(110)-oriented Heusler ThAu2In surface, 10.0 Å thick film; DFT (PBEsol) (remark: doubtful); D(E) averaged from about 0.2 eV below to about 0.2 eV above EF 0.592 states/eV per atom
(111)-oriented cubic Y2FeGa6 surface (space group Fm-3m, #225), 4.9 Å thick film; r2SCAN meta-GGA; D(E) averaged from about 0.2 eV below to about 0.2 eV above EF 0.344 states/eV per atom; maximum atom-resolved spin moment 2.605 μB
BaRh2In, (10-10)-cut slab, thickness: approx. 12 Å, indexing: ordered cell, substitution: Co for outermost Rh; HSE06 hybrid DFT; D(E) averaged from about 0.2 eV below to about 0.2 eV above EF 0.439 states/eV per atom; DOS spin polarization near EF -6.35 %; maximum atom-resolved spin moment 2.006 μB
(110)-oriented tetragonal Y5CuTe4 surface (space group I4/m, #87), 20.1 Å thick film; HSE06 hybrid DFT (remark: doubtful: the average over energy may be far from the value at the Fermi level itself, and can even change the other way); D(E) averaged from about 0.2 eV below to about 0.2 eV above EF 0.296 states/eV per atom
(10-10)-oriented trigonal Ba6Pt2Au surface (space group P-31m, #162), 20.5 Å thick film; WC; D(E) averaged from about 0.2 eV below to about 0.2 eV above EF 0.598 states/eV per atom
(001)-oriented tetragonal ZrTaSi surface (space group I4/mmm, #139), 14.6 Å thick film; r2SCAN+SOC (remark: doubtful); D(E) averaged from about 0.2 eV below to about 0.2 eV above EF 0.538 states/eV per atom
La6GaSn2, (10-10)-cut slab, thickness: approx. 7 Å, indexing: ordered cell, substitution: Sc for outermost La; PBEsol+SOC; D(E) averaged from about 0.2 eV below to about 0.2 eV above EF 1.140 states/eV per atom
monoclinic Zr6MoAg (space group C2/m, #12); r2SCAN+SOC; D(E) averaged from about 0.2 eV below to about 0.2 eV above EF 0.999 states/eV per atom
MnRh5Cu2 (space group I4/mmm); HSE06 hybrid DFT; D(E) averaged from about 0.2 eV below to about 0.2 eV above EF 0.684 states/eV per atom; DOS spin polarization near EF 30.49 %; maximum atom-resolved spin moment 4.085 μB
NaCl-type NpS; PBEsol+SOC; D(E) averaged from about 0.2 eV below to about 0.2 eV above EF 2.609 states/eV per atom; maximum atom-resolved spin moment 2.892 μB; maximum absolute local orbital moment 2.736 μB [experiment: ordered moment = 0.9 μB (for Np)]
tetragonal PdSe (space group P4_2/mmc, #131); DFT-LDA; D(E) averaged from about 0.2 eV below to about 0.2 eV above EF 0.381 states/eV per atom; mean Fermi speed 2.398 10⁵ m/s
orthorhombic BaAg2AlSe4 (space group I222, #23); mTASK; D(E) averaged from about 0.2 eV below to about 0.2 eV above EF 0.327 states/eV per atom
Y3IrAu2In3 (space group P-62m), (10-10) surface, 13.2 Å film; vdW-DF-C09; D(E) averaged from about 0.2 eV below to about 0.2 eV above EF 0.791 states/eV per atom
tetragonal Sc2FeAl4Ge2 (space group I4/mmm, #139); HSE06 hybrid DFT; D(E) averaged from about 0.2 eV below to about 0.2 eV above EF 0.297 states/eV per atom
(311)-oriented cubic RhCo3 surface (space group Pm-3m, #221), 4.3 Å thick film; DFT (PBEsol); D(E) averaged from about 0.2 eV below to about 0.2 eV above EF 1.257 states/eV per atom; DOS spin polarization near EF -63.19 %; maximum atom-resolved spin moment 1.955 μB
orthorhombic Mg5Sb (space group Cmmm, #65); HSE06 hybrid DFT; D(E) averaged from about 0.2 eV below to about 0.2 eV above EF 0.352 states/eV per atom
Ca2Pt2Cd, (010)-cut slab, approx. thickness 9 Å, Au instead of the outermost Pt; r2SCAN meta-GGA (remark: doubtful); D(E) averaged from about 0.2 eV below to about 0.2 eV above EF 0.449 states/eV per atom
Sc3As2S (space group P-3m1); optPBE-vdW; D(E) averaged from about 0.2 eV below to about 0.2 eV above EF 0.325 states/eV per atom
(110)-oriented tetragonal Sc3Rh2Ag surface (space group P4/mmm, #123), 9.0 Å thick film; BEEF-vdW; D(E) averaged from about 0.2 eV below to about 0.2 eV above EF 0.707 states/eV per atom
(110)-oriented monoclinic V2TaNb2C5 surface (space group C2/m, #12), 11.6 Å thick film; HSE06 hybrid DFT; D(E) averaged from about 0.2 eV below to about 0.2 eV above EF 0.283 states/eV per atom
(100)-oriented tetragonal Ir3Zn surface (space group I4/mmm, #139), 3.8 Å thick film; vdW-DF3-opt2; D(E) averaged from about 0.2 eV below to about 0.2 eV above EF 0.923 states/eV per atom
(110)-oriented tetragonal SrLa4Se5 surface (space group I4/mmm, #139), 12.1 Å thick film; r2SCAN+D3(BJ); D(E) averaged from about 0.2 eV below to about 0.2 eV above EF 0.551 states/eV per atom
(100)-oriented monoclinic Hf2Ni2Zn3 surface (space group C2/m, #12), 8.2 Å thick film; HISS+SOC; D(E) averaged from about 0.2 eV below to about 0.2 eV above EF 0.469 states/eV per atom
FeCo6Ni2, (001) film, about 10 Å thick (on the ordered crystal's own axes), with Pt for the outermost Co; DFT-LDA; D(E) averaged from about 0.2 eV below to about 0.2 eV above EF 1.302 states/eV per atom; DOS spin polarization near EF -55.21 %; maximum atom-resolved spin moment 2.645 μB